CaPb2Te3 (Immm), -0.5% uniaxial strain along [010]
functional: DFT (r2SCAN)
calculated VBM–CBM gap: 1.51 eV

InS (#194)
functional: PBEsol+D3(BJ)
calculated VBM–CBM gap: 0.83 eV
experiment: InS (Pnnm): band gap = 1.9 eV (single crystal, 300 K, optical measurements)

BeMg3S2Se2 (R3m)
functional: hybrid DFT (HSE06)
calculated VBM–CBM gap: 3.57 eV

TaS2 (#166), ε = +2% along [0001], all other strain components zero
functional: MS-PBEl
calculated VBM–CBM gap: 0.00 eV